Simulation summary

NiAgCo2 intermetallic in P4mm was studied in EAM (force field), where its C44 equals 71.40 GPa, its ν_VRH equals 0.349, its longitudinal sound speed in the polycrystalline material equals 4.659 km/s, its isotropic aggregate V_S equals 2.245 km/s and its Debye temperature from elastic constants equals 320.9 K. Within rev-vdW-DF2, Ge4SSe3 in Pm (biaxially strained by -2% in the (001) plane) is found to have an electron effective mass of 0.22 m_0. SnGe3Se4 in Pm was studied in r2SCAN meta-GGA, where its orientationally averaged effective hole mass (harmonic average) equals 0.357 m_0. double perovskite Ba2NiWO6 was studied in r2SCAN meta-GGA, where its bulk modulus B_0 equals 145 GPa. Within DFT (PBEsol), CrAu4 intermetallic in I4/m (ε_[100] = -1%, uniaxial) is found to have a magnetic moment of 0.76 Bohr magnetons per atom. Föppl-structure LiO (ε_[11-20] = +1%, uniaxial) was studied in r2SCAN meta-GGA (remark: doubtful), where its orientationally averaged effective hole mass (harmonic average) equals 2.719 m_0. Co2NiCu2 intermetallic in R3m (biaxially strained by -1% in the (0001) plane) was studied in DFT (PBEsol), where its length of lattice vector a equals 2.444 Å, its unit cell dimension c equals 30.66 Å, its mass per unit volume equals 9.537 g/cm³, its mean NN distance equals 2.426 Å, its min. Cu–1NN distance equals 2.444 Å and its largest Cu–ligand distance in the first coordination shell equals 2.535 Å. CaMnBi2 intermetallic in I-4m2 (ε_[100] = +1.5%, uniaxial) was studied in DFT (PBEsol), where its unit cell dimension c equals 20.99 Å, its mass per unit volume equals 8.127 g/cm³, its mean NN distance equals 3.008 Å, its min. Bi–1NN distance equals 2.773 Å, its largest Bi–ligand distance in the first coordination shell equals 3.412 Å and its average Poisson strain equals -0.492 %. Within DFT-LDA, Au3Cu3Sn2 intermetallic in Amm2 is found to have a largest Au–ligand distance in the first coordination shell of 3.213 Å. NaFeO2 (sodium iron oxide) in R-3m (in the ferromagnetic phase) was studied in DFT-LDA, where its magnetic moment equals 0.25 Bohr magnetons per atom. Within DFT (PBE), YSc2N3 (yttrium scandium nitride) in P-3m1 (biaxially strained by -2.4% in the (0001) plane) is found to have an ε_zz (z normal to the (0001) plane) of 1.072 %. Y3Sc2Al2N7 (yttrium scandium aluminum nitride) in R3m was studied in DFT (PBE), where its volume equals 12.0 A^3/atom. Within DFT (PBE), α-Ti in P63/mmc is found to have a volume of 17.4 A^3/atom. As measured, it has a volume of 17.64 Å³/atom (diffraction). Co in Im-3m was studied in DFT-LDA, where its volume equals 10.3 A^3/atom. When Co (Fm-3m) is measured, the volume is 11.17 Å³/atom (diffraction). Within DFT (PBE), Ge3CO8 in C2 is found to have an electron effective mass of 0.50 m_0. Within DFT (PBE), Hf4SnGeSi2O16 in P-4m2 (biaxially strained by -0.75% in the (001) plane) is found to have an electron effective mass of 0.69 m_0. Within DFT (PBE), HfSiO4 in F-43m (biaxially strained by +2% in the (111) plane) is found to have a volume of 23.7 A^3/atom. In the lab, unstrained HfSiO4 (I41/amd) shows a volume of 10.73 Å³/atom (diffraction). Within GFN1-xTB (tight binding), Si7C3 in R3m (remark: doubtful: it relaxed to a cell whose proportions differ from the given one's by over 8%) is found to have a volume of 15.1 A^3/atom. Within HSEsol, AgTaO3 (silver tantalum oxide) in R-3c is found to have a computed electronic band gap of 3.25 eV. Within PBE+U, CsCuCoF6 (cesium copper cobalt fluoride) in Imma is found to have a highest spin moment of any atom of 3.150 μ_B. Within GFN1-xTB (tight binding), In4P2AsSb in P-4m2 (biaxially strained by -0.75% in the (001) plane) is found to have a volume of 28.5 A^3/atom. Nb2AsP in Imm2 was studied in DFT (PBE), where its G_VRH equals 100.3 GPa and its E_Hill equals 252.5 GPa. Within DFT (PBEsol), NbVN2 in Pmmn is found to have a density of states within about 0.4 eV of the Fermi energy of 0.298 states/eV per atom and a ΔE relative to the P-6m2 configuration of -26.18 meV/atom. YGaN2 (yttrium gallium nitride) in I41/amd was studied in DFT-LDA, where its computed electronic band gap equals 1.56 eV. Within RPBE, HfZrO4 in P21 is found to have a volume of 12.2 A^3/atom. Within PET-MAD-S 1.6 (machine-learned potential), CaBe2Ge2 (calcium beryllium germanide) in P4/nmm is found to have a formation energy from the elements of -0.30 eV atom⁻¹. NbCrN2 (niobium chromium nitride) in P3m1 was studied in PET-OMat-S (machine-learned potential), where its C44 equals 31.86 GPa, its ν_VRH equals 0.408, its longitudinal sound speed in the polycrystalline material equals 6.446 km/s, its isotropic aggregate V_S equals 2.541 km/s and its Debye temperature from elastic constants equals 374.1 K. MnP-type NiSi was studied in AM05, where its density of states within about 0.4 eV of the Fermi energy equals 0.288 states/eV per atom. Within DFT (PBE), NaLaTi2O6 (sodium lanthanum titanium oxide) in I-42m (biaxially strained by +2.4% in the (100) plane) is found to have an elastic strain energy of 12.72 meV/atom and a ⟨σ_∥⟩ (tension positive) of 7.165 GPa. Within DFT (PBEsol), sudburyite (PdSb) (lattice fixed to that of TiSb) is found to have a density of states within about 0.2 eV of the Fermi energy of 0.464 states/eV per atom and a mean Fermi speed of 8.187 10⁵ m/s. Ti3Nb2C2N3 in Imm2 (-2.25% (001) biaxial strain, out-of-plane dimension fixed) was studied in MACE-MPA-0 (machine-learned potential), where its elastic strain energy equals 24.07 meV/atom and its ⟨σ_∥⟩ (tension positive) equals -17.57 GPa. Within DFT (PBE), ScFe6Ge6 (scandium iron germanide) in P6/mmm (+1.5% [1-100]/[11-20] shear strain) is found to have a mean NN distance of 2.523 Å, a min. Fe–1NN distance of 2.483 Å and a largest Fe–ligand distance in the first coordination shell of 2.658 Å.